| crystal | symmetry | case | expt. | theory | remark | net moment [μB/atom] |
|---|---|---|---|---|---|---|
| RuCoMn$_2$Y$_2$Ge$_4$ | C222 | - | - | MVS | - | 0.8 |
| Fe2Co3Sn | P-3m1 | - | - | HSEsol | - | 1.8 |
| VCr3Se3S3 | P1 | - | - | HISS | not the ground state | 1.1 |
| GaCoPdSc | F$\bar{4}$3m | - | - | PBEsol+SOC | not the ground state | 0.2 |
| NiYSb | P6$_3$/mmc | in the YNiAs lattice | - | LDA | - | 0.0 |
| cubic perovskite FeSrO$_3$ | Pm$\bar{3}$m | under uniaxial strain of +4.5% in the [001] direction | unstrained FeSrO3 (Pm-3m): saturation moment per atom = 0.7 μB (in a saturating field, 4 K, pulsed-field magnetization along [111]) | LDA+U | - | 0.8 |
| FeCaO$_3$ | Pm$\bar{3}$m | in the BaFeO$_3$ lattice | - | rVV10+U | - | 0.9 |
| CsGdO2 | P63/mmc | - | - | r2SCAN | - | 1.8 |
| FeBi$_3$O | Pm$\bar{3}$m | in the Bi$_3$GaO lattice | - | TPSS | - | 0.5 |
| CuBa$_2$TeO$_6$ | I4/mmm | - | - | HSEsol | - | 0.1 |
| Sn$_2$ZnFeO$_6$ | R3 | - | - | PBEsol+SOC | - | 0.4 |
| SnCoSi | F$\bar{4}$3m | in the CoAlSi lattice | - | LDA | - | 0.0 |
| ZrHfFe$_2$Mn$_2$Si$_4$ | C222 | shear strain of +3.6% between the [010] and [001] directions | - | SOGGA | - | 0.8 |
| Ag$_3$Ni$_2$ | R$\bar{3}$m | - | - | LDA | - | 0.1 |
| L12 Pt$_3$Fe | Pm$\bar{3}$m | uniaxially strained by +3% along [110], zero transverse strain | unstrained Fe0.25Pt0.75 (alloy, Fm-3m): saturation moment per atom = 0.94 μB (4.2 K, magnetization) | TPSS | not the ground state | 1.1 |
| CrAu$_2$O$_2$ | P$\bar{3}$m1 | +1% (0001) biaxial strain, out-of-plane dimension fixed | - | HISS | doubtful: the k-mesh, or the interpolation on it, may be too coarse | 0.6 |
| CoTlCl$_3$ | P6$_3$/mmc | -2.4% (10$\bar{1}$0) biaxial strain, out-of-plane dimension fixed | - | LDA+U | - | 0.6 |
| Mg$_4$Co$_2$Fe | I4/mmm | in the FeCo$_2$Al$_4$ lattice | - | PBEsol+SOC | - | 0.3 |
| NiO | R-3m | - | - | r2SCAN | - | 0.0 |
| Ti3Zn2In | Cmmm | - | - | PBEsol | - | 0.0 |
| Ni$_3$Co$_3$Nb$_2$ | C222 | - | - | HSE06 | - | 0.4 |
| FeInF$_6$ | P$\bar{1}$ | under uniaxial strain of -1.5% in the [11$\bar{2}$0] direction | - | r2SCAN | - | 0.0 |
| TiVTaS6 | P3m1 | on the lattice of TiSnTaS6 | - | BEEF-vdW | doubtful: it relaxed to a cell whose proportions differ from the given one's by over 8% | 0.1 |
| ZrPtCoAl | F-43m | - | - | HISS | not the ground state | 0.5 |